In2 Ir1 in I4/mcm | r2SCAN meta-GGA | density of states within about 0.2 eV of the Fermi energy: 0.461 states/eV per atom
Al2 Pt4 Sc1 Y1 in P-6m2, tin-on-aluminum substitution (Sn_Al), 1 out of 8 | SCAN+rVV10 | density of states within about 0.4 eV of the Fermi energy: 0.470 states/eV per atom
Nb2Pt2S7Br in P3m1, middle pair | HISS (remark: doubtful: it includes the strain energy of another functional's geometry) | pair binding energy (negative = bound): 1.522 eV
Ga3 In5 Se6 Te2 in P1, lead-on-indium substitution (Pb_In) (site 1 of 5), 1 out of 10 | r²SCAN+rVV10 (remark: doubtful: it includes the strain energy of another functional's geometry) | substitutional energy: 1.44 eV
CaO2 in Pna21, (100) surface, 7.0 Å film | TM (remark: doubtful: it includes the strain energy of another functional's geometry) | surface energy γ: 1.28 J m⁻²
Al1 C2 O6 Rb1 in R-3, cadmium-on-aluminum substitution (Cd_Al), 1 out of 4 | DFT (PBEsol) | total spin magnetic moment of the cell: 1 μ_B | maximum site-projected spin moment: 0.057 μ_B
Al2 Mn1 Ti1 in P4/mmm, neutral carbon in an interstitial position (C_i), 32-atom supercell | DFT (PBEsol) | density of states within about 0.4 eV of the Fermi energy: 0.714 states/eV per atom | spin polarisation near the Fermi level: -17.79 % | total spin magnetic moment of the cell: 17.66 μ_B | maximum site-projected spin moment: 2.195 μ_B
wolframite InTaO4 in P2/c | r²SCAN+rVV10 (remark: doubtful: it includes the strain energy of another functional's geometry) | ΔHf: -2.71 eV/atom
CaAu3Zn3 in P63/m, (0001) surface, 4.2 Å film | HSE12 | ionization potential: 3.77 eV
Sb1 U1 in Pm-3m, (110)-oriented surface, 7.8 Å thick film | PBEsol+SOC | density of states within about 0.2 eV of the Fermi energy: 2.605 states/eV per atom | maximum site-projected spin moment: 2.432 μ_B | largest orbital moment magnitude on any atom: 2.733 μ_B
Be2 Hf1 in P6/mmm | HSE06 hybrid DFT | density of states within about 0.2 eV of the Fermi energy: 0.405 states/eV per atom | mean carrier speed at the Fermi energy: 6.632 10⁵ m/s
Nb1 Sn1 Ti2 in P42/mmc | r2SCAN meta-GGA | lattice parameter a: 5.287 Å | c: 5.192 Å
O4 Sn3 in P21/c, molybdenum-on-tin substitution (Mo_Sn) (3-fold site), 1 out of 12 | HISS | calculated largest Eg near the Fermi energy: 0.634 eV | calculated energy gap between occupied and unoccupied states: 0.289 eV | total spin magnetic moment of the cell: 2 μ_B | maximum site-projected spin moment: 1.551 μ_B; vs expt.: O4 Sn3 (P21/c): band gap = 2.46 eV (powder, nanostructure, UV-vis diffuse reflectance)
LiVSe2 in R3m | DFT (PBEsol) | elastic tensor component C13: 33.32 GPa | elastic tensor component C33: 110.0 GPa | elastic tensor component C44: 41.05 GPa | Poisson's ratio νH in the Hill approximation: 0.217 | vL (polycrystal): 4.957 km/s | isotropic aggregate VS: 2.978 km/s
Ag4 Ge8 Hf1 Nb3 in I4mm | DFT (PBEsol) | density of states within about 0.4 eV of the Fermi energy: 0.297 states/eV per atom | HfAgGe2–NbAgGe2 mixing energy (P4/nmm endmembers as reference): -1.031 meV per atom
Pd1 Ru5 Zr6 in Immm, (001)-oriented surface, 20.7 Å thick film | WC | density of states within about 0.2 eV of the Fermi energy: 0.656 states/eV per atom